DFT results

LaFBr2 (P6_3/mmc, No. 194), on the lattice of LaFI2 by HSE06+D3 (remark: without LO-TO splitting) => top zone-centre optical mode 266 1/cm
ordered Sn0.25Si0.25Ge0.5 (P3m1, No. 156), +3% uniaxial strain along [1-100] by r²SCAN (remark: without LO-TO splitting) => top zone-centre optical mode 385 1/cm
MgCu2SnTe4 (I-4) by r²SCAN (remark: without LO-TO splitting) => top zone-centre optical mode 256 1/cm
NiSc2O (R3m) by r²SCAN (remark: without LO-TO splitting) => top zone-centre optical mode 367 1/cm
TaNiTi2 (P4/mmm, No. 123) by PBEsol (remark: without LO-TO splitting) => top zone-centre optical mode 261 1/cm
BaMg2Cu2 (I4/mmm, No. 139) by PET-OMat-S (machine-learned potential) (remark: without LO-TO splitting) => top zone-centre optical mode 229 1/cm
YScN2 (C2/m, No. 12) by PBEsol (remark: without LO-TO splitting) => top zone-centre optical mode 641 1/cm
Ca2Sn3O8 (C2/m, No. 12), +2% uniaxial strain along [010], other dimensions held by PBEsol (remark: without LO-TO splitting) => top zone-centre optical mode 597 1/cm
MgHfN2 (I41/amd) by r²SCAN (remark: without LO-TO splitting) => top zone-centre optical mode 576 1/cm
Mn2RhIn (F-43m, No. 216) by PET-OMat-S (machine-learned potential) (remark: not the ground state; without LO-TO splitting) => top zone-centre optical mode 214 1/cm
BaAg2SnS2Se2 (C2, No. 5) by PET-OMat-S+D3(BJ) (machine-learned potential) (remark: without LO-TO splitting) => top zone-centre optical mode 328 1/cm
AlCl3 (R-3), at 6 GPa by HSE06+D3 (remark: without LO-TO splitting) => top zone-centre optical mode 475 1/cm
ordered Cd0.5Hg0.5Te (P-4m2, No. 115), at 8 GPa by HSE06 (remark: without LO-TO splitting) => top zone-centre optical mode 187 1/cm
Be4SO3 (Amm2, No. 38), +1% biaxial strain in the (001) plane by PBEsol (remark: without LO-TO splitting) => top zone-centre optical mode 892 1/cm
NaLi2BrI2 (I4/mmm, No. 139), at 1 GPa by PBEsol (remark: without LO-TO splitting) => top zone-centre optical mode 191 1/cm
Au5Cu4 (I4/mmm, No. 139) by PBEsol (remark: without LO-TO splitting) => top zone-centre optical mode 181 1/cm
CaAl2S4 (R-3m, No. 166), +1.5% shear strain between [1-100] and [0001] by rVV10 (remark: without LO-TO splitting) => top zone-centre optical mode 567 1/cm
SrCdNBr (R-3m, No. 166) by LDA (remark: without LO-TO splitting) => top zone-centre optical mode 442 1/cm
Na3Ag3Sb2 (R-3m, No. 166) by vdW-DF2 (remark: without LO-TO splitting) => top zone-centre optical mode 190 1/cm
WNbRuNi (Pmmm, No. 47) by PBEsol (remark: without LO-TO splitting) => top zone-centre optical mode 258 1/cm
ZrNb2WS8 (P3m1, No. 156) by r2SCAN+D3(BJ) (remark: without LO-TO splitting) => top zone-centre optical mode 417 1/cm
LiLaOS (P4/nmm, No. 129) by PBEsol (remark: without LO-TO splitting) => top zone-centre optical mode 511 1/cm
PbCl4 (C2/c, No. 15), at 3 GPa by rev-vdW-DF2 (remark: without LO-TO splitting) => top zone-centre optical mode 318 1/cm
Mn2InB2 (Cmmm, No. 65) by PET-OMat-S (machine-learned potential) (remark: without LO-TO splitting) => top zone-centre optical mode 883 1/cm
Y3PdAg2 (P-3m1) by HSE06 (remark: without LO-TO splitting) => top zone-centre optical mode 153 1/cm
InVO4 (Cmcm, No. 63) by PBEsol (remark: without LO-TO splitting) => top zone-centre optical mode 929 1/cm; vs experiment: highest zone-centre phonon = 918 cm⁻¹ (Raman)
MnRh2Al3 (P4/mmm, No. 123) by HSE06 (remark: without LO-TO splitting) => top zone-centre optical mode 395 1/cm
TiPtCu4 (F-43m), +1.5% shear strain between [110] and [001] by PET-OMat-S (machine-learned potential) (remark: without LO-TO splitting) => top zone-centre optical mode 376 1/cm
δ-AuSn (P6_3/mmc, No. 194) by PBEsol (remark: doubtful: the k-mesh, or the interpolation on it, may be too coarse; without LO-TO splitting) => top zone-centre optical mode 163 1/cm
Sn2O3 (R-3, No. 148), -1.2% biaxial strain in the (0001) plane by r2SCAN+rVV10 (remark: without LO-TO splitting) => top zone-centre optical mode 667 1/cm
InGa2Al3As4Sb2 (Cm, No. 8), +1.5% uniaxial strain along [100] by PBEsol (remark: without LO-TO splitting) => top zone-centre optical mode 347 1/cm
MgZn2Se2Te (Cmc2_1, No. 36) by PBEsol (remark: without LO-TO splitting) => top zone-centre optical mode 288 1/cm